DFT results

We ran PBEsol on W2Mo2Si7Ge (I4mm) (remark: without LO-TO splitting) and found that its highest zone-center phonon is 432 cm⁻¹. We ran MACE-MPA-0 (machine-learned potential) on Ba3OS2 (P-3m1) (+2.4% uniaxial deformation along [1-100], cell otherwise fixed) (remark: without LO-TO splitting) and found that its highest zone-center phonon is 293 cm⁻¹. When CaF2-type NiSi2 (ε_biax = +2.25% in the (110) plane, all other strains zero) is calculated with GFN1-xTB (tight binding) (remark: without LO-TO splitting), the highest zone-center phonon is 164 cm⁻¹. We ran SevenNet-l3i5 (machine-learned potential) on HfPdCuIn (F-43m) (+4.5% biaxial strain in the (110) plane) (remark: without LO-TO splitting) and found that its highest zone-center phonon is 180 cm⁻¹. As measured, TaNO (P21/c) has a highest zone-centre phonon of 835 cm⁻¹ (powder, Raman at ambient conditions). When delta-TaNO is calculated with r2SCAN (remark: without LO-TO splitting), the highest zone-center phonon is 793 cm⁻¹. When DyRu2P2 (I4/mmm) is calculated with PBEsol (remark: without LO-TO splitting), the highest zone-center phonon is 426 cm⁻¹. We ran r2SCAN on KHI2 (I4/mcm) (remark: without LO-TO splitting) and found that its highest zone-center phonon is 753 cm⁻¹. We ran PBEsol on ZrAuAg2 (I4/mmm) (remark: without LO-TO splitting) and found that its highest zone-center phonon is 195 cm⁻¹.